Computed values

When LiNaClBr in R3m (-3% biaxial strain in the (0001) plane) is calculated with PBE, the unit-cell edge length a is 3.834 Å, the lattice parameter c is 19.93 Å, the D_calc is 2.852 g/cc, the avg. NN distance r_NN is 2.702 Å, the shortest Cl–X distance (X in the first shell) is 2.651 Å and the longest center-to-vertex distance in the Cl coordination polyhedron is 2.792 Å.

We ran PBEsol on Ta3Nb2N5 (tantalum niobium nitride) in Amm2 (under biaxial strain of -1% in the (001) plane) and found that its D(E) averaged from about 0.2 eV below to about 0.2 eV above E_F is 0.067 states/eV per atom, its energy relative to the unstrained structure is 5.402 meV atom⁻¹ and its mean in-plane stress σ_∥ (positive = tensile) is -8.160 GPa.

When CdZnSe2 (cadmium zinc selenide) in P3m1 is calculated with Stillinger-Weber (force field), the polycrystalline shear modulus in the Voigt-Reuss-Hill approximation is 30.10 GPa, the Hill Young's modulus E_H is 77.40 GPa, the elastic modulus C11 is 112.2 GPa, the elastic modulus C12 is 43.22 GPa, the elastic modulus C13 is 34.55 GPa and the elastic modulus C33 is 95.84 GPa.

We ran r2SCAN on PtNi3Si4 (platinum nickel silicide) in Pm (under biaxial strain of -0.75% in the (001) plane) and found that its unit-cell edge length a is 5.196 Å, its lattice parameter b is 3.376 Å, its lattice parameter c is 5.759 Å, its D_calc is 7.949 g/cc, its avg. NN distance r_NN is 2.297 Å and its shortest Pt–X distance (X in the first shell) is 2.365 Å.

When Cd4Hg2S3Se3 in P3m1 is calculated with PET-OMat-S (machine-learned potential), the ΔH_f is -0.5 eV per atom.

When AuGa3 in Pm-3n is calculated with PET-OMat-S (machine-learned potential), the ΔH_f is 0.0 eV per atom.

As measured, LiFePO4 (orthorhombic olivine, Pnma) has a saturation moment per atom of 0.6286 μB (single crystal, in a saturating field, 5 K, pulsed-field magnetization). We ran LAK on LiFePO4 in R-3 (remark: not the ground state) and found that its magnetization M is 0.0 μB per atom.

We ran PBE on SnSiO4 in P2 (ε_biax = +2% in the (001) plane, all other strains zero) and found that its calculated band gap is 2.6 eV.

When Mg2SiO4 in Fd-3m is calculated with rigid-ion Morse (force field), the minimum optical phonon frequency ω_min at the Γ point (imaginary modes negative) is 226.2 cm⁻¹.

We ran PET-MAD-S 1.6 (machine-learned potential) on GeSb2S4 in I-4m2 and found that its ΔH_f is -0.1 eV per atom.

When Pb5STe4 in I4/mmm (-0.75% biaxial strain in the (001) plane) is calculated with PBE, the relative change in the (001) interplanar spacing is 0.119 %.

We ran PBE on In3Al2As3Sb2 in R3m and found that its calculated band gap is 0.0 eV.

When the Ti-Ag-Cu-Al compound Ti2AgCu3Al2 in Pm is calculated with PBE, the shortest Cu–X distance (X in the first shell) is 2.485 Å and the longest center-to-vertex distance in the Cu coordination polyhedron is 3.085 Å.

We ran PBEsol on NaLaZr2O6 (sodium lanthanum zirconium oxide) in Cm and found that its minimum pair distance r_min around Zr sites is 2.024 Å.

When demicheleite-(Br) (BiSBr) in Pnma (+1.2% uniaxial deformation along [010]) is calculated with r²SCAN+D3(BJ), the longest center-to-vertex distance in the S coordination polyhedron is 2.734 Å and the mean transverse normal strain is -0.439 %.

When Cd2Zn2STe3 in Cm is calculated with PET-OMAD-S (machine-learned potential), the atomic volume is 28 A^3/atom.

When Sc2AlN3 (scandium aluminum nitride) in P-3m1 is calculated with r2SCAN, the electron effective mass m* is 0.34 mₑ.

In the lab, unstrained LaAlO3 (perovskite) shows a band gap of 5.6 eV (d-state bandgap). When cubic LaAlO3 in Pm-3m (+3% uniaxial strain along [110], other dimensions held) is calculated with PBE0@PBE, the calculated band gap is 5.6 eV.

We ran r2SCAN on LaFeSi (lanthanum iron silicide) in P4/nmm and found that its D(E) averaged from about 0.2 eV below to about 0.2 eV above E_F is 0.906 states/eV per atom.

When La2NiMnS6 (lanthanum nickel manganese sulfide) in Fm-3m (under an applied pressure of 5 GPa) is calculated with PBEsol, the atomic volume is 18 A^3/atom.

We ran PBEsol on Na2H3CO4F in P21/m (+2% biaxial strain in the (010) plane) and found that its electron effective mass m* is 0.59 mₑ.

Measurements on unstrained CdSe (P63mc) find a hole mass of 0.6 m_e (density-of-states). We ran PBE on zinc-blende CdSe in F-43m (-1% biaxial strain in the (001) plane) and found that its hole conductivity effective mass (directional harmonic mean) is 0.139 mₑ, its energy relative to the unstrained structure is 0.944 meV atom⁻¹ and its mean in-plane stress σ_∥ (positive = tensile) is -0.427 GPa.

When BiRuO3 in R3m is calculated with PBEsol, the ΔH_f is -0.9 eV per atom.

We ran PET-OMat-S+D3(BJ) (machine-learned potential) on BaCu2PI in I4mm and found that its elastic modulus C11 is 93.91 GPa, its elastic modulus C12 is 0.33 GPa, its elastic modulus C13 is 17.07 GPa, its elastic modulus C33 is 60.10 GPa and its elastic modulus C44 is -2.46 GPa.

When VMn3O8 in Pmmm (+1% biaxial strain in the (010) plane) is calculated with PBE, the atomic volume is 10 A^3/atom.

We ran PBE on HfZr3S8 (hafnium zirconium sulfide) in P-4m2 (remark: doubtful) and found that its average ε_∞ is 13.34 and its long-wavelength index of refraction (isotropic average) is 3.653.

In experiments on Co (Fm-3m), the bulk modulus is 187 GPa (fcc). When Co in Fm-3m is calculated with PBEsol, the bulk modulus K is 229 GPa.

We ran PBEsol on the Sc-Mg-Tl compound Sc2MgTl in Fm-3m (at the lattice parameters of Li2MgTl) (remark: without LO-TO splitting) and found that its highest Γ-point phonon frequency is 307 cm⁻¹.

When TiSi5N8 in I-4 (under an applied pressure of 6 GPa) is calculated with LDA (remark: doubtful), the hole conductivity effective mass (directional harmonic mean) is 1.542 mₑ.

When Cs3TiF7 (P4/mbm) is measured, the volume is 20.60 Å³/atom (diffraction). When Cs3TiF7 (cesium titanium fluoride) in P4/mbm is calculated with PBE, the atomic volume is 22 A^3/atom.

We ran PBE on TiN (titanium nitride) in P63/mmc (at the lattice parameters of ZrN) and found that its D(E) averaged from about 0.2 eV below to about 0.2 eV above E_F is 0.509 states/eV per atom, its elastic modulus C11 is 136.8 GPa, its elastic modulus C12 is 132.2 GPa, its elastic modulus C13 is -31.81 GPa, its elastic modulus C33 is 332.1 GPa and its elastic modulus C44 is -3.91 GPa.

When YCuV3O8 (yttrium copper vanadium oxide) in P3m1 is calculated with r2SCAN, the maximum local spin moment is 1.080 μB.